Calculated properties

Compound	Space group	System	Functional	Result	measured
Sn4GeTe5	I4	+3% (001) biaxial strain	GGA-PBEsol	electron band mass 0.13 m₀	-
Sr2Pd2Ag	C2/c	-	HISS	atomic volume 25.1 Å^3/atom	-
AgAlS2	P-4m2	-	HSE	computed band gap 2.70 eV	AgAlS2 (I-42d): band gap 3.19 eV (single crystal, 300 K, thermoreflectance)
BiAs3Se6	P21/m	-	evGW0@r²SCAN	computed band gap 0.96 eV	-
Ba4SrO5	I4/m	-	HSE	computed band gap 3.47 eV	-
K2GaH5	P4/mmm	-	PET-OMat-S (machine-learned potential)	stiffness matrix element C44 12.85 GPa; Poisson's ratio (Hill) 0.230; longitudinal sound velocity vl (polycrystalline) 4.176 km/s; transverse wave speed cT in a polycrystalline solid 2.474 km/s; ΘD (elastic) 324.8 K	-
HgS	P63/mmc	-	HSEsol	computed band gap 0.00 eV	HgS (hexagonal, P3121): band gap 2.0 eV (300 K)
C6H6S6	P21/c	uniaxially strained by +2.4% along [010], zero transverse strain	r²SCAN+D3(BJ)	computed band gap 2.55 eV	-
Ti5Pd2NiSi8	Pm	+2% (001) biaxial strain	PET-OMat-S (machine-learned potential)	E_strain 7.857 meV/atom; mean biaxial stress (tension positive) 4.142 GPa	-
NiNbO3	R-3c	-	PET-OMat-S (machine-learned potential)	stiffness matrix element C44 109.5 GPa; Poisson's ratio (Hill) 0.335; longitudinal sound velocity vl (polycrystalline) 7.010 km/s; transverse wave speed cT in a polycrystalline solid 3.494 km/s; ΘD (elastic) 516.6 K	-
NiCu	C2	-	WC	density of states within about 0.2 eV of the Fermi energy 1.112 states/eV per atom; largest atomic spin magnetic moment 0.241 μ_B	-
Y8Pd	P-62m	-2.4% biaxial strain in the (0001) plane, other dimensions held	TASK	density of states within about 0.2 eV of the Fermi energy 1.030 states/eV per atom	-
B1 RbF	-	+2% [110] uniaxial strain	GGA-PBEsol	εs 7.2	unstrained RbF (NaCl structure, Fm-3m): static permittivity 6.5 (300 K)
K2In	P6/mmm	-	AM05	K0 11 GPa	-
B2Al2P3Sb	Cm	-	MACE-MPA-0+D3(BJ) (machine-learned potential)	lowest q = 0 optical phonon frequency ν_opt (minus sign if imaginary) 104.9 cm⁻¹	-
Mn3Pd3Pt2Ni2	P4mm	-	PET-OMat-S (machine-learned potential)	K0 156 GPa	-